tetragonal Ga2GeTe (I-42d) was studied in r2SCAN, harmonic, where its lowest optical phonon at Γ (negative if imaginary) by r2SCAN equals 61 cm⁻¹, its highest phonon at Γ without the LO shift by r2SCAN equals 292 cm⁻¹, its lowest phonon among the waves that double the cell (negative if imaginary) by r2SCAN equals 48 cm⁻¹, its most imaginary phonon (negative, or 0 if there is none) by r2SCAN equals 0 cm⁻¹, its top of the phonon spectrum by r2SCAN equals 295 cm⁻¹ and its mean phonon frequency by r2SCAN equals 151 cm⁻¹.
double perovskite MgLa2GeO6 was studied in r2SCAN, harmonic, where its lowest optical phonon at Γ (negative if imaginary) by r2SCAN equals 43 cm⁻¹, its highest phonon at Γ without the LO shift by r2SCAN equals 725 cm⁻¹, its lowest phonon among the waves that double the cell (negative if imaginary) by r2SCAN equals 65 cm⁻¹, its most imaginary phonon (negative, or 0 if there is none) by r2SCAN equals 0 cm⁻¹, its top of the phonon spectrum by r2SCAN equals 725 cm⁻¹ and its mean phonon frequency by r2SCAN equals 341 cm⁻¹.
Within r2SCAN, harmonic, Sm2Pd5Cu5 (Cmmm) is found to have a lowest optical phonon at Γ (negative if imaginary) by r2SCAN of -47 cm⁻¹, a highest phonon at Γ without the LO shift by r2SCAN of 308 cm⁻¹, a lowest phonon among the waves that double the cell (negative if imaginary) by r2SCAN of -46 cm⁻¹, a most imaginary phonon (negative, or 0 if there is none) by r2SCAN of -47 cm⁻¹ and a top of the phonon spectrum by r2SCAN of 308 cm⁻¹.
Within harmonic phonons (r2SCAN, with PBEsol+U's Born charges), rhombohedral Cr2Ba3S6 (R-3c) is found to have a lowest optical phonon at Γ (negative if imaginary) by r2SCAN of 61 cm⁻¹, a highest phonon at Γ without the LO shift by r2SCAN of 325 cm⁻¹, a lowest phonon among the waves that double the cell (negative if imaginary) by r2SCAN of 45 cm⁻¹, a most imaginary phonon (negative, or 0 if there is none) by r2SCAN of 0 cm⁻¹, a top of the phonon spectrum by r2SCAN of 330 cm⁻¹ and a mean phonon frequency by r2SCAN of 182 cm⁻¹.
cubic InCu6O8 (Fm-3m) was studied in r2SCAN, harmonic, where its lowest optical phonon at Γ (negative if imaginary) by r2SCAN equals 122 cm⁻¹, its highest phonon at Γ without the LO shift by r2SCAN equals 591 cm⁻¹, its lowest phonon among the waves that double the cell (negative if imaginary) by r2SCAN equals 71 cm⁻¹, its most imaginary phonon (negative, or 0 if there is none) by r2SCAN equals 0 cm⁻¹, its top of the phonon spectrum by r2SCAN equals 591 cm⁻¹ and its mean phonon frequency by r2SCAN equals 344 cm⁻¹.
Within r2SCAN, harmonic, orthorhombic RuSi2 (Cmce) is found to have a lowest optical phonon at Γ (negative if imaginary) by r2SCAN of 145 cm⁻¹, a highest phonon at Γ without the LO shift by r2SCAN of 476 cm⁻¹, a lowest phonon among the waves that double the cell (negative if imaginary) by r2SCAN of 85 cm⁻¹, a most imaginary phonon (negative, or 0 if there is none) by r2SCAN of 0 cm⁻¹, a top of the phonon spectrum by r2SCAN of 477 cm⁻¹ and a mean phonon frequency by r2SCAN of 302 cm⁻¹.
rhombohedral Al53BiN54 (R3) was studied in r2SCAN, harmonic, where its lowest optical phonon at Γ (negative if imaginary) by r2SCAN equals 88 cm⁻¹, its highest phonon at Γ without the LO shift by r2SCAN equals 862 cm⁻¹, its lowest phonon among the waves that double the cell (negative if imaginary) by r2SCAN equals 81 cm⁻¹, its most imaginary phonon (negative, or 0 if there is none) by r2SCAN equals 0 cm⁻¹, its top of the phonon spectrum by r2SCAN equals 911 cm⁻¹ and its mean phonon frequency by r2SCAN equals 522 cm⁻¹.
alpha-WSnO4 was studied in r2SCAN, harmonic, where its lowest optical phonon at Γ (negative if imaginary) by r2SCAN equals -10 cm⁻¹, its highest phonon at Γ without the LO shift by r2SCAN equals 974 cm⁻¹, its lowest phonon among the waves that double the cell (negative if imaginary) by r2SCAN equals 25 cm⁻¹, its most imaginary phonon (negative, or 0 if there is none) by r2SCAN equals -10 cm⁻¹ and its top of the phonon spectrum by r2SCAN equals 974 cm⁻¹. In the lab, WSnO4 (Pnna) shows a highest zone-centre phonon of 778 cm⁻¹ (powder, micro-Raman spectroscopy).
theta-Ni2Si (P6_3/mmc) was studied in r2SCAN, harmonic, where its lowest optical phonon at Γ (negative if imaginary) by r2SCAN equals 121 cm⁻¹, its highest phonon at Γ without the LO shift by r2SCAN equals 409 cm⁻¹, its lowest phonon among the waves that double the cell (negative if imaginary) by r2SCAN equals -71 cm⁻¹, its most imaginary phonon (negative, or 0 if there is none) by r2SCAN equals -71 cm⁻¹ and its top of the phonon spectrum by r2SCAN equals 421 cm⁻¹.
SrAg9Ga2 (I41/amd) was studied in r2SCAN, harmonic, where its lowest optical phonon at Γ (negative if imaginary) by r2SCAN equals 42 cm⁻¹, its highest phonon at Γ without the LO shift by r2SCAN equals 184 cm⁻¹, its lowest phonon among the waves that double the cell (negative if imaginary) by r2SCAN equals 26 cm⁻¹, its most imaginary phonon (negative, or 0 if there is none) by r2SCAN equals 0 cm⁻¹, its top of the phonon spectrum by r2SCAN equals 185 cm⁻¹ and its mean phonon frequency by r2SCAN equals 101 cm⁻¹.
rock-salt SnAs (Fm-3m) was studied in r2SCAN, harmonic, where its lowest optical phonon at Γ (negative if imaginary) by r2SCAN equals 82 cm⁻¹, its highest phonon at Γ without the LO shift by r2SCAN equals 82 cm⁻¹, its lowest phonon among the waves that double the cell (negative if imaginary) by r2SCAN equals 50 cm⁻¹, its most imaginary phonon (negative, or 0 if there is none) by r2SCAN equals 0 cm⁻¹, its top of the phonon spectrum by r2SCAN equals 159 cm⁻¹ and its mean phonon frequency by r2SCAN equals 109 cm⁻¹.
Within r2SCAN+rVV10, harmonic, AgInSeS (Cc) is found to have a lowest optical phonon at Γ (negative if imaginary) by r2SCAN of 22 cm⁻¹, a highest phonon at Γ without the LO shift by r2SCAN of 319 cm⁻¹, a lowest phonon among the waves that double the cell (negative if imaginary) by r2SCAN of 24 cm⁻¹, a most imaginary phonon (negative, or 0 if there is none) by r2SCAN of 0 cm⁻¹, a top of the phonon spectrum by r2SCAN of 336 cm⁻¹ and a mean phonon frequency by r2SCAN of 148 cm⁻¹.
α-GaAgO2 (R-3m) was studied in r2SCAN, harmonic, where its lowest optical phonon at Γ (negative if imaginary) by r2SCAN equals 81 cm⁻¹, its highest phonon at Γ without the LO shift by r2SCAN equals 670 cm⁻¹, its lowest phonon among the waves that double the cell (negative if imaginary) by r2SCAN equals 33 cm⁻¹, its most imaginary phonon (negative, or 0 if there is none) by r2SCAN equals 0 cm⁻¹, its top of the phonon spectrum by r2SCAN equals 699 cm⁻¹ and its mean phonon frequency by r2SCAN equals 325 cm⁻¹. In the lab, it shows a highest zone-centre phonon of 674 cm⁻¹ (3-layer polytype, powder, Raman).
Within r2SCAN, harmonic, tetragonal GaCoMn (I4mm) is found to have a lowest optical phonon at Γ (negative if imaginary) by r2SCAN of 199 cm⁻¹, a highest phonon at Γ without the LO shift by r2SCAN of 270 cm⁻¹, a lowest phonon among the waves that double the cell (negative if imaginary) by r2SCAN of 104 cm⁻¹, a most imaginary phonon (negative, or 0 if there is none) by r2SCAN of 0 cm⁻¹, a top of the phonon spectrum by r2SCAN of 294 cm⁻¹ and a mean phonon frequency by r2SCAN of 191 cm⁻¹.
Within r2SCAN, harmonic, monoclinic ThHgN (P2_1/m) is found to have a lowest optical phonon at Γ (negative if imaginary) by r2SCAN of 42 cm⁻¹, a highest phonon at Γ without the LO shift by r2SCAN of 530 cm⁻¹, a lowest phonon among the waves that double the cell (negative if imaginary) by r2SCAN of 18 cm⁻¹ and a top of the phonon spectrum by r2SCAN of 644 cm⁻¹.
Within r2SCAN+rVV10, harmonic, pyrite-type CuSe2 is found to have a lowest optical phonon at Γ (negative if imaginary) by r2SCAN of 84 cm⁻¹, a highest phonon at Γ without the LO shift by r2SCAN of 270 cm⁻¹, a lowest phonon among the waves that double the cell (negative if imaginary) by r2SCAN of 56 cm⁻¹, a most imaginary phonon (negative, or 0 if there is none) by r2SCAN of 0 cm⁻¹, a top of the phonon spectrum by r2SCAN of 270 cm⁻¹ and a mean phonon frequency by r2SCAN of 134 cm⁻¹.